DFT results

Compound; Symmetry; Case; Theory; Remark; Result; experimental value
Ca₃MoO₆; R-3, No. 148; -; DFT-r2SCAN; -; heat of formation -2.95 eV per atom; -
nickel sulfate (NiSO₄); Cmcm, No. 63; -; r2SCAN+U+rVV10; -; mean atomic volume 10.5 Å3/atom; volume 10.68 Å³/atom (diffraction)
Gd₂Sb (114) surface; I4/mmm, No. 139; -; r2SCAN+rVV10; -; work function Φ 3.34 eV; -
Y₈MnSc₇O₂₄; P-1, No. 2; -; r2SCAN0; -; mean atomic volume 12.0 Å3/atom; -
Y₃Si₂ (111) surface; P4/mbm, No. 127; -; DFT-r2SCAN; -; work function Φ 3.68 eV; -
K₄MgBr₆ (02-21) surface; R-3c, No. 167; -; r2SCAN+rVV10; -; specific surface energy 0.29 J m⁻²; -
Pd₇B₃ (10-10) surface; P6₃mc, No. 186; -; RPBE; -; adsorption energy of intact O₂ (RPBE) -1.20 eV; -
BeZnGe2As4; I-4; -; DFT-r2SCAN; -; "area-averaged γ of the equilibrium crystal shape (ECS) 0.84 J m⁻²; largest {hkl} Wulff area fraction 33 %; particle flatness (Wulff model) 1; elongation of the Wulff shape 1.02; sphericity Ψ of the equilibrium particle shape 0.95; energy of formation of a 5 nm nanocrystal -0.088 eV per atom"; -
CaLa₂Bi₂ (110) surface; P4/mbm, No. 127; -; r2SCAN+rVV10; -; specific surface energy 0.91 J m⁻²; -
CePtSi2; Cmcm; -; DFT-r2SCAN; -; mean atomic volume 19.0 Å3/atom; volume 18.99 Å³/atom (diffraction)
ferroelectric orthorhombic zirconia; -; interstitial Mg; r2SCAN, against HSE06's band edges; -; "position of the defect's donor level below E_CBM 0.62 eV; acceptor level above the VBM 4.88 eV; deepest defect transition level, from the nearer of the VBM and CBM 0.93 eV"; -
NiCu4Al5; C2/m; (51-1) surface, no spin; DFT-r2SCAN; -; specific surface energy 1.62 J m⁻²; -
TaRu₃; Pm-3m, No. 221; -; DFT-r2SCAN; -; heat of formation -0.20 eV per atom; -
NbSe₅; P-1, No. 2; -; r2SCAN+rVV10; -; mean atomic volume 25.6 Å3/atom; -
Nb2W; Fmmm; (001) surface; DFT-r2SCAN; -; work function Φ 4.53 eV; -
AuSc₁₆Mo₇O₄₈; Fmmm, No. 69; -; DFT-r2SCAN; -; mean atomic volume 11.7 Å3/atom; -
Na₃GaS₃ (012) surface; P2₁/c, No. 14; -; DFT-r2SCAN; -; specific surface energy 0.34 J m⁻²; -
Hf₃Te₂ (001) surface; I4/mmm, No. 139; -; r2SCAN+rVV10; -; work function Φ 4.08 eV; -
La₂BiN; P2₁/m, No. 11; no spin; DFT-r2SCAN; -; calculated direct gap Eg^dir 0.13 eV; -
MgIn2O4; Imma; -; DFT-r2SCAN; without LO-TO splitting; maximum zone-center phonon frequency (no LO-TO splitting) 666 cm-1; -
Rb₂LiYI₆; Fm-3m, No. 225; -; DFT-r2SCAN; -; heat of formation -1.61 eV per atom; -
TiNi₂; I4/mmm, No. 139; -; DFT-r2SCAN; -; magnetic moment per atom 0.00 μB per atom; -
Mg₂In₂Te₅ (001) surface; C2, No. 5; -; r2SCAN+rVV10; -; E_vac − E_VBM 5.66 eV; -
Li2HfO3; C2/c; -; DFT-HSE06; -; "calculated direct gap Eg^dir 6.10 eV; calculated band gap with SOC 5.99 eV"; -